Calculated properties

Calculations on In₅CdPd₂ (space group Amm2, #38) with r2SCAN yield an a of 8.743 Å, a cell parameter along the b axis of 4.005 Å, a c-axis length of 9.802 Å, a density of 8.702 g cm⁻³, an average distance from each atom to its closest neighbor of 2.795 Å and a shortest Cd–neighbor distance in the first coordination shell of 2.809 Å.

Calculations on Hg₄CdSeTe₄ (space group Imm2, #44) with r2SCAN yield an a of 4.593 Å, a cell parameter along the b axis of 22.94 Å, a c-axis length of 6.476 Å, a density of 7.320 g cm⁻³, an average distance from each atom to its closest neighbor of 2.772 Å and a shortest Cd–neighbor distance in the first coordination shell of 2.696 Å.

Calculations on GaBN2 (space group Aem2) (at 4 GPa) with r²SCAN+rVV10 yield an a of 5.818 Å, a cell parameter along the b axis of 5.714 Å, a c-axis length of 4.758 Å, a density of 4.559 g cm⁻³, an average distance from each atom to its closest neighbor of 1.548 Å and a shortest B–neighbor distance in the first coordination shell of 1.454 Å.

Calculations on C₇H₅N₃O₆ (space group P1̄, #2) with HSE06+D3 yield an a of 7.711 Å, a cell parameter along the b axis of 8.281 Å, a c-axis length of 8.647 Å, a density of 1.717 g cm⁻³ and an average distance from each atom to its closest neighbor of 1.200 Å.

Calculations on sinoite (disilicon dinitride oxide) with HSE06 yield an a of 8.888 Å, a cell parameter along the b axis of 5.505 Å, a c-axis length of 4.856 Å, a density of 2.801 g cm⁻³, an average distance from each atom to its closest neighbor of 1.661 Å and a shortest O–neighbor distance in the first coordination shell of 1.622 Å. Measurements on it find a = 8.843, b = 5.473, c = 4.835 Å (on the paper's own axes) and a density of 2.8 g/cm³ (theoretical (fully dense) density).

Calculations on Si3Mo2C2N3 (space group R3m) (at 16 GPa) with r2SCAN yield an a of 2.754 Å, a c-axis length of 38.40 Å, a density of 6.758 g cm⁻³ and an average distance from each atom to its closest neighbor of 1.960 Å.

With PBEsol, we obtain for CoPd4Al5 (space group P4/mmm) an a of 2.993 Å, a c-axis length of 15.13 Å, a density of 7.589 g cm⁻³ and an average distance from each atom to its closest neighbor of 2.585 Å.

With r²SCAN+rVV10, we obtain for Zn₂Sn₃CdO₆ (space group Cmm2, #35) an a of 5.447 Å, a cell parameter along the b axis of 16.46 Å, a density of 5.731 g cm⁻³ and an average distance from each atom to its closest neighbor of 2.068 Å.

With PBEsol, we obtain for PtGe₆S₂Se₅ (space group C2/m, #12) (P = 1 GPa) an a of 12.83 Å, a cell parameter along the b axis of 3.803 Å, a c-axis length of 11.75 Å, a density of 6.394 g cm⁻³, an average distance from each atom to its closest neighbor of 2.558 Å and a shortest Ge–neighbor distance in the first coordination shell of 2.555 Å.

With r2SCAN, we obtain for NbC (niobium monocarbide) (space group P6̄m2, #187) (+0.8% axial strain in the [0001] direction) an a of 3.053 Å, a c-axis length of 2.885 Å, a density of 7.479 g cm⁻³, an average distance from each atom to its closest neighbor of 2.278 Å, a shortest C–neighbor distance in the first coordination shell of 2.278 Å and a longest center-to-vertex distance in the C coordination polyhedron of 2.278 Å. In experiments on unstrained NbC (Fm-3m), the density is 7.6 g/cm³ (given as specific gravity).

Calculations on Sn3Se4 (space group C2/m) (-3% biaxial strain in the (001) plane) with r2SCAN yield an a of 15.03 Å, a cell parameter along the b axis of 3.908 Å, a c-axis length of 7.276 Å, a density of 5.822 g cm⁻³, an average distance from each atom to its closest neighbor of 2.786 Å and a shortest Se–neighbor distance in the first coordination shell of 2.768 Å.

With r2SCAN, we obtain for SnZnGePAs (space group P1, #1) an a of 3.950 Å, a cell parameter along the b axis of 4.811 Å, a c-axis length of 6.256 Å, a density of 5.484 g cm⁻³, an average distance from each atom to its closest neighbor of 2.453 Å and a shortest Sn–neighbor distance in the first coordination shell of 2.581 Å.